AgAlO2 in P63/mmc, no. 194, +1.5% biaxial strain parallel to (0001)
functional: PBE
calculated energy gap: 1.62 eV
lab value: unstrained AgAlO2 (orthorhombic β, Pna21): band gap 2.95 eV

CdTe in P63/mmc, no. 194, in the unit cell of MnTe
functional: HSE06
calculated energy gap: 0.00 eV
lab value: unstrained CdTe (phase not stated): band gap 1.5 eV (rounded value)

zinc-blende HfC
functional: PBE
calculated energy gap: 0.29 eV

La2CoCuSb4 in P-4m2
functional: SCAN
calculated energy gap: 0.00 eV

ordered Cd0.5Zn0.5Te in P3m1, no. 156
functional: PBEsol
calculated energy gap: 0.69 eV

RuBr3 in P63/mcm, no. 193, +1.2% biaxial strain parallel to (0001)
functional: r2SCAN+D3(BJ)
calculated energy gap: 0.00 eV

Li7Mn4CoO12 in C2, no. 5
functional: PBEsol
remark: not the ground state
calculated energy gap: 0.00 eV

Th2PtAu3 in P-6m2, on the lattice of Th2CoAu3
functional: r2SCAN
calculated energy gap: 0.00 eV

CdCl2-type CoCl2 in R-3m, no. 166, under uniaxial strain of +1.6% in the [11-20] direction, other dimensions fixed
functional: r2SCAN+rVV10
calculated energy gap: 1.58 eV
lab value: unstrained CoCl2 (R-3m): optical gap 3.35 eV (single crystal, charge-transfer absorption edge)

Pb2ZrTiO6 in Pmm2, no. 25, pressure: 15 GPa
functional: AM05
calculated energy gap: 2.25 eV

AlBN2 in C2/m, no. 12
functional: HSE06
calculated energy gap: 4.12 eV

PdPtSe4O10 in P-1, no. 2, under uniaxial strain of +2.4% in the [001] direction, other dimensions fixed
functional: rVV10
calculated energy gap: 0.75 eV

InAl2N3 in Cc, no. 9, biaxially strained by -2.25% in the (001) plane, cell otherwise fixed
functional: HSE06@PBE
calculated energy gap: 3.57 eV

Ba3SrNb2O9 in P-3m1, +2% uniaxial strain along [0001], other dimensions held
functional: GLLB-SC
calculated energy gap: 5.64 eV

Fe2Ga in Cmmm, no. 65, pressure: 3 GPa
functional: PBEsol
calculated energy gap: 0.00 eV

PbF2 in Fm-3m, +1.2% biaxial strain in the (001) plane
functional: GW (G0W0 from PBE)
calculated energy gap: 6.13 eV
lab value: unstrained PbF2 (Fm-3m): band gap 5.84 eV (298 K, reflectance)

6H-perovskite LiBa3Ru2O9
functional: HSE06
remark: not the ground state
calculated energy gap: 0.00 eV

CdB2I8 in P-3m1, no. 164
functional: PBE+D3(BJ)
calculated energy gap: 0.62 eV

wurtzite BN, under uniaxial strain of +2.4% in the [1-100] direction, other dimensions fixed
functional: HSE06@PBE
calculated energy gap: 6.61 eV
lab value: unstrained BN (phase not stated): band gap 6.0 eV (indirect)

LaAgTi2O6 in P4/mmm, +3.6% biaxial strain in the (001) plane, other dimensions held
functional: r2SCAN
calculated energy gap: 2.04 eV

Sc3InN4 in C2/m
functional: GLLB-SC
calculated energy gap: 2.58 eV

ordered GaAs0.8Sb0.2 in Imm2, no. 44, +1.5% biaxial strain parallel to (010)
functional: PBEsol
calculated energy gap: 0.00 eV

PbTiN2 in P-6m2, no. 187
functional: HSE06
calculated energy gap: 0.00 eV

beta-Ge3N4, +1% biaxial strain parallel to (0001)
functional: PBE0@PBE
calculated energy gap: 3.76 eV